- Cd₂MgTe₆Zn₃ (#8): PET-OMat-S (machine-learned potential) V/N 32.6 Å3/atom
- SrSiVSbO8 (P3): PET-OMat-S (machine-learned potential) V/N 13.7 Å3/atom
- Au₂SbSn (#123), under uniaxial strain of -1.6% in the [110] direction: DFT (PBEsol) V/N 22.3 Å3/atom
- CrNiW (#74): PET-OMat-S (machine-learned potential) V/N 12.6 Å3/atom
- Co₃Ir₃Mo₂ (#6), under uniaxial strain of +1% in the [100] direction: DFT (r2SCAN) V/N 13.3 Å3/atom
- ZnVO3 (R-3): PET-OMat-S (machine-learned potential) V/N 10.6 Å3/atom
- Cr₃ScTi₂ (#123), +1.2% biaxial strain parallel to (001): DFT (PBEsol) (remark: doubtful) V/N 15.2 Å3/atom
- RbKPb2Bi2 (P3m1): DFT (r2SCAN) V/N 41.4 Å3/atom
- AlAsCo₂Ta₂ (#40): MACE-MPA-0 (machine-learned potential) V/N 15.7 Å3/atom
- HfMo₄O₁₆Zr (#6): PET-OMAD-S (machine-learned potential) V/N 17.9 Å3/atom
- Y3CuO (P4/mbm): MACE-MPA-0 (machine-learned potential) V/N 20.3 Å3/atom
- PbP2O6 (P-31m), at 7.5 GPa: DFT (PBEsol) V/N 10.6 Å3/atom; vs measured: PbP2O6 (P21/c) at ambient pressure: volume = 13.91 Å³/atom (diffraction)
- Mg₄NiPd₇Zr₄ (#8): SevenNet-0 (machine-learned potential) V/N 18.1 Å3/atom
- HgMg₃S₅Zn (#160): SevenNet-l3i5 (machine-learned potential) V/N 23.3 Å3/atom
- As₂Cu₃KRb₂ (#166): MACE-MPA-0 (machine-learned potential) V/N 27.5 Å3/atom
- Al₂LaPd₄ (#139): DFT (PBEsol) V/N 16.9 Å3/atom